Computed values

Compound & Symmetry & Case & Method & Remark & Result & observed \\
\hline
Ti$_{2}$MoVSi$_{4}$ & Pmm2, #25 & -3% biaxial strain in the (010) plane & PBE & - & lattice constant a 2.850 Å; lattice constant b 8.187 Å; lattice constant c 4.777 Å; density 5.288 g/cm³; mean distance to the nearest neighbour 2.581 Å; shortest distance from Ti to its first shell of neighbours 2.644 Å & - \\
LiPt$_{6}$Mg & P4/mmm, #123 & - & r2SCAN & - & formation energy -0.54 eV per atom & - \\
YSc2GaN4 & R3m & R3m order with 30% unlike pairs & PBE & - & formation energy -1.32 eV per atom & - \\
YB3O6 & Ibam & -1.2% biaxial strain in the (100) plane & PBEsol & - & volume 9.6 Å³ per atom & - \\
Hg$_{2}$SSe & P3m1, #156 & - & PET-OMAD-S (machine-learned potential) & - & formation energy -0.19 eV per atom & - \\
antifluorite Na$_{2}$O & - & +4.5% shear strain between [001] and [110] & PBEsol & doubtful & hole mass (harmonic mean over directions) 1.298 m_e & - \\
hcp Rh & P63/mmc & - & PBE & - & density of states within about 0.2 eV of the Fermi level 1.743 states/eV per atom & - \\
Pb$_{2}$Sn$_{2}$I$_{7}$Br & - & two-dimensional structure, +1% biaxial strain in its plane & LDA & doubtful & electron affinity 4.49 eV & - \\
HfZrO$_{4}$ & Pc, #7 & -1% biaxial strain in the (010) plane & PBE & doubtful & electron effective mass 2.39 electron masses & - \\
CdHgTe$_{2}$ & P3m1, #156 & - & mBJ & - & electron effective mass 0.07 electron masses & - \\
W$_{3}$Ta$_{4}$ & R$\bar{3}$m, #166 & - & PBEsol & - & formation energy 0.32 eV per atom & - \\
MgO$_{12}$PbSb$_{4}$ & #162 & - & PBEsol & - & density 6.419 g/cm³; mean distance to the nearest neighbour 2.035 Å; lattice constant a 5.247 Å; lattice constant c 9.877 Å; mean distance from the Mg site to its 6 nearest neighbours 2.172 Å & - \\
CaBaSn$_{2}$O$_{6}$ & P4/mmm, #123 & - & r2SCAN & doubtful & hole mass (harmonic mean over directions) 1.112 m_e & - \\
WSi$_{2}$O$_{6}$ & C222, #21 & - & HSE06 & - & calculated smallest direct gap 2.298 eV & - \\
Ga3AlP4 & Pmm2 & - & PBEsol & - & longest distance from P to its first shell of neighbours 2.364 Å & - \\
YNbO$_{4}$ & I$\bar{4}$m2, #119 & +2.4% biaxial strain in the (100) plane, other dimensions held & PBE & - & calculated band gap 1.74 eV & unstrained YNbO4 (monoclinic fergusonite, C2/c): band gap = 4.55 eV (powder, UV-vis diffuse reflectance) \\
In$_{2}$GaPAs$_{2}$ & P3m1, #156 & - & PBE+D3(BJ) & doubtful: so small a gap may close between the k-points & calculated band gap 0.04 eV & - \\
CdMn$_{2}$SnO$_{6}$ & R3, #146 & - & BLYP & - & magnetic moment 0.79 μB per atom & - \\
K$_{2}$HgO$_{2}$ & I4/mmm, #139 & - & PBEsol & - & lattice constant a 3.892 Å; lattice constant c 13.95 Å; density 4.886 g/cm³; mean distance to the nearest neighbour 2.239 Å; shortest distance from O to its first shell of neighbours 1.980 Å; longest distance from O to its first shell of neighbours 1.980 Å & a = 3.92, c = 13.974 Å (diffraction) \\
ZrNbN$_{2}$ & P4/mmm, #123 & +2% uniaxial strain along [001], other dimensions held & LAK & - & density of states within about 0.2 eV of the Fermi level 0.427 states/eV per atom & - \\
HgIn & P$\bar{6}$m2, #187 & - & LDA & - & calculated band gap 0.00 eV & HgIn (R-3m): band gap = 0 eV (a metal, no gap) \\
NaAgIBr & R3m & - & PBEsol & - & static dielectric constant 10.4 & - \\
wurtzite AlP & P63mc & - & GFN1-xTB (tight binding) & without LO-TO splitting & highest zone-center phonon 372 cm⁻¹ & - \\
Pb$_{2}$ZrTiO$_{6}$ & R3m, #160 & - & r2SCAN & doubtful: it includes the strain energy of another functional's geometry & energy relative to the Pmm2 structure 0.98 meV/atom & - \\